Calculated properties

Within PBE, ordered CsCuCl1.5I1.5 (space group Cm, No. 8) is found to have a volume of 36 Å³ per atom.
cubic CaF2 (-0.5% [001] uniaxial strain) was studied in PBE+D3(BJ), where its volume equals 14 Å³ per atom. Measurements on unstrained CaF2 (Fm-3m) find a volume of 13.59 Å³/atom (diffraction).